Calculated properties

Formula  Symmetry  System  Theory  Result  observed
Ni2In-type SrF₂  No. 194  -  r2SCAN0  calculated band gap 9.71 eV  -
Nb₃Cu₂As₄  No. 160  -  r2SCAN  calculated band gap 0.00 eV  -
CsFeF3  C2/m  -  r2SCAN+U  enthalpy of formation -2.75 eV atom⁻¹  -
Ta₅WC₄  No. 194  -  r2SCAN  enthalpy of formation -0.51 eV atom⁻¹  -
Ba2NiH5  Pmn21  -  r2SCAN  enthalpy of formation -0.53 eV atom⁻¹  -
BaSiO₃  No. 19  -  r2SCAN+rVV10  atomic volume 15.8 Å³ per atom  -
rocksalt YbO  -  -  r2SCAN  enthalpy of formation -3.18 eV atom⁻¹  -
CuGaSeS  No. 24  -  HSE06  calculated band gap 1.76 eV  CuGaSeS (I-42d): band gap 2.08 eV (experimental value quoted from Samanta)
SrReF₆  No. 225  -  r2SCAN  atomic volume 20.8 Å³ per atom  -
Mn₂Ni₄AlSi  No. 123  -  r2SCAN  net magnetization 1.16 Bohr magnetons per atom  -
MgMnVTe₃  No. 187  double counting: following, kelvin: 600  PBEsol+DMFT at 600 K, paramagnetic  DMFT band gap in the paramagnetic phase 0.3 eV; maximum persistent local moment μ_loc (one Cartesian component, paramagnetic DMFT) 4.8 Bohr magnetons; maximum DMFT instantaneous local moment √⟨m_z²⟩ 4.79 Bohr magnetons  -
Ba₂Be₂HfO₆  No. 166  -  HSE06  calculated band gap 6.31 eV  -